Experiment gives HgBr2 (Cmc21) a volume of 32.73 Å³/atom (diffraction). vdW-DF3-opt1 predicts that mercuric bromide (space group P3m1) has a volume of 29.0 Å³ per atom. Experimentally, InP (F-43m) has a volume of 25.03 Å³/atom (diffraction). Vashishta (force field) gives zinc-blende InP (space group F-43m) a volume of 25.3 Å³ per atom. HSE06 hybrid DFT gives RuNi2Al3 (space group P4/mmm) a volume of 12.3 Å³ per atom. In experiments on ZnGeAs2 (I-42d) at ambient pressure, the volume is 22.40 Å³/atom (diffraction). HSE06 hybrid DFT gives chalcopyrite ZnGeAs2 (space group I-42d) (at 2 GPa) a volume of 22.2 Å³ per atom. rev-vdW-DF2 gives Mo6GaSi (space group Pm-3) a volume of 14.8 Å³ per atom. r2SCAN-L gives NbVAl6 (space group P4/mmm) a volume of 15.0 Å³ per atom. r2SCAN+D3(BJ) predicts that InSbS3 (space group C2/m) has a volume of 24.3 Å³ per atom. PET-OMat-S+D3(BJ) (machine-learned potential) gives SnCl3Br (space group Pmn21) (under 1.5 GPa pressure) a volume of 28.9 Å³ per atom. HSE06 hybrid DFT predicts that CuGeBiTe (space group R3m) has a volume of 28.8 Å³ per atom. PET-OMAD-S+D3(BJ) (machine-learned potential) gives B4NAs2Sb (space group I-42m) (under 0.5 GPa pressure) a volume of 11.8 Å³ per atom. Stillinger-Weber (force field) gives CdHgZn2Te4 (space group P-42m) a volume of 31.0 Å³ per atom. When unstrained Mg3BN3 (P63/mmc) is measured, the volume is 12.46 Å³/atom (diffraction). DFT-LDA gives magnesium boron nitride (space group P4/mmm) (uniaxial strain ∥ [001]: -2.4%) a volume of 10.2 Å³ per atom. SevenNet-l3i5 (machine-learned potential) predicts that Ag8Ga (space group I4/mmm) has a volume of 17.9 Å³ per atom. MACE-MPA-0 (machine-learned potential) predicts that LaY3Rh4 (space group Cm) has a volume of 22.2 Å³ per atom. Measurements on unstrained Ba2SnO4 (I4/mmm) find a volume of 16.17 Å³/atom (diffraction). DFT (PBEsol) predicts that K2NiF4-type barium orthostannate (uniaxial strain ∥ [100]: +1.5%) has a volume of 16.3 Å³ per atom. r2SCAN meta-GGA predicts that IrAg7 (space group Fm-3m) ((001) biaxial strain, ε = +3%) has a volume of 16.9 Å³ per atom. DFT (PBEsol) predicts that LiScAlBiO6 (space group R3) has a volume of 11.0 Å³ per atom. DFT (PBEsol) gives CdMg2O3 (space group P-3m1) a volume of 10.6 Å³ per atom. vdW-DF3-opt2 gives NaPS3 (space group Immm) a volume of 23.5 Å³ per atom. MACE-MPA-0 (machine-learned potential) gives Na2ScSbSe4 (space group P2/m) a volume of 25.0 Å³ per atom. SevenNet-l3i5 (machine-learned potential) predicts that Rb2KTeH (space group P4/mmm) (uniaxial strain ∥ [100]: +2%) has a volume of 36.3 Å³ per atom. DFT (PBEsol) gives Mg3RuGa3Ge2 (space group P-62m) a volume of 17.1 Å³ per atom. DFT-LDA predicts that Al2In2P3Sb (space group Pmm2) has a volume of 24.1 Å³ per atom. As measured, LiAuS (Fddd) has a volume of 18.69 Å³/atom (153 K, diffraction). SevenNet-0+D3(BJ) (machine-learned potential) predicts that LiAuS (space group Cmme) has a volume of 18.0 Å³ per atom.